DFT results

compound, symmetry, system, functional, remark, result, experiment
monoclinic Ag4PdCuSn2, No. 6, "biaxial ε_∥ = +0.75%, (001) plane", PET-OMat-S (machine-learned potential), -, volume per atom 18.1 Å³/atom, -
rhombohedral InGa3O6, No. 146, uniaxial [0001] strain of +1.2%, GFN1-xTB (tight binding), without LO-TO splitting, maximum zone-center phonon frequency (no LO-TO splitting) 522 cm^-1, -
orthorhombic PdNiGe2, No. 31, -, SCAN, doubtful: it includes the strain energy of another functional's geometry, formation energy per atom -0.40 eV/atom, -
rhombohedral MgCdSnGeO6, No. 146, -, optB88-vdW, -, electron effective mass 0.24 m0, -
cubic NbRu2Pt, No. 225, -, RPBE, -, volume per atom 15.6 Å³/atom, -
TaNbW2, F-43m, -, r2SCAN, -, softest optical mode frequency at q = 0 (negative if unstable) 160.4 cm^-1, -
trigonal In2CuCl3, No. 164, -, PET-OMat-S (machine-learned potential), doubtful: it relaxed to a cell whose proportions differ from the given one's by over 8%, formation energy per atom -0.72 eV/atom, -
hexagonal K3Mo2O7Cl, No. 194, -, PBEsol, -, "calculated direct gap E_g,dir 3.317 eV", -
hexagonal MnVS2Se2, No. 187, -, r2SCAN+rVV10, not the ground state, mean density of states in a window of roughly ±0.2 eV centred on E_F 0.324 states/eV per atom; spin polarisation in the vicinity of the Fermi level -49.26 %; max. atomic spin moment m_s 2.623 μ_B, -
tetragonal HfZr3O8, No. 115, -, LDA, -, calculated electronic band gap 4.05 eV, -
Ga4SeS3, P3m1, "+3.6% biaxial strain in the (0001) plane, other dimensions held", PBE+D3(BJ), -, "m_h* (harmonic average over directions) 0.310 m0; average in-plane normal stress (+ tensile, − compressive) 4.068 GPa", -
tetragonal NiCu2Zn, No. 123, uniaxial [001] strain of +1.5%, PBEsol, -, volume per atom 11.5 Å³/atom, unstrained NiCu2Zn (P4/mmm): volume = 12.01 Å³/atom (diffraction)
tetragonal Si2GeSn, No. 115, uniaxial [110] strain of -1.6%, PBE, -, unit-cell parameter a 4.098 Å; unit cell dimension c 5.876 Å; calculated density 4.167 g/cm³; mean nearest-neighbour (NN) spacing 2.491 Å; min. Sn–1NN distance 2.586 Å; distance from Sn to its farthest first-shell neighbor 2.586 Å, -
PtNi3Ti2Si2, Pm, +2.4% uniaxial strain along [001], PBE, -, volume per atom 13.3 Å³/atom, -
monoclinic ZrTi4N5, No. 12, uniaxial [010] strain of -1%, PET-OMat-S (machine-learned potential), -, volume per atom 10.1 Å³/atom, -
rhombohedral Hf4Ge3Sn, No. 160, -, PET-MAD-S 1.6 (machine-learned potential), doubtful: it relaxed to a cell whose proportions differ from the given one's by over 8%, bulk elastic modulus 110 GPa, -